crystal; space group; case; functional; average volume per atom [Å³ per atom]; expt.
Ba3MoO6; C2/m; -; HISS+SOC; 17; -
In2O3; C2/m; uniaxial [100] strain of +1.5%; DFT-HSE06; 12; unstrained In2O3 (R-3c): volume = 12.61 Å³/atom (diffraction)
L12 Pd3Ti; -; -2% (001) biaxial strain; revTPSS; 14; unstrained Pd3Ti (Pm-3m): volume = 13.94 Å³/atom (diffraction)
Rh2Sn3Pb; Fmm2; at 3 GPa; PET-MAD-S 1.6 (machine-learned potential); 20; -
AgCo2Zr2; Immm; +1.5% (001) biaxial strain; HSEsol; 17; -
AgAs2Ga3Se2; P-4m2; -; DFT-HSE06; 24; -
SnTe; R-3m; -; rVV10; 35; SnTe (Fm-3m): volume = 31.45 Å³/atom (diffraction)
BiCdF6Li; P3; -; optB88-vdW; 12; -
Pt3Al; Pm-3m; +1.6% biaxial strain in the (110) plane; DFT-PBEsol; 15; -
Al9Nb2Ti; Fmmm; -; r2SCAN+SOC; 16; -
AgNaTe; P6_3/mmc; -; DFT-PBEsol; 26; -
Ca4HIN2; R-3m; -; PBEsol+D3; 18; -
ISbSr2; R-3m; -; DFT-PBEsol; 38; -
Hf2Si; I4/mcm; -; r2SCAN+SOC; 18; -
CsGaSe2; C2/c; -; SCAN+rVV10; 33; -
Mg3Pt2ZnSi2; P3m1; -; MS-PBEl; 16; -
MgHgS2; R-3m; +0.5% biaxial strain in the (0001) plane; DFT (LDA); 23; -
Ag5Pt; Cmmm; -; mBEEF; 17; -
AuInTiZn; F-43m; -; DFT-PBEsol; 17; -
Al2NiRh; Fm-3m; -; DFT-r2SCAN; 13; -
AuHfPd4; F-43m; -; vdW-DF-C09; 16; -
RaCd2Sb2; P-3m1; -; DFT-HSE06; 34; -
Cu5Nb; Cmmm; -; DFT-PBEsol; 13; -
AgAuK2S2; C2/m; -; r2SCAN+D3(BJ); 29; -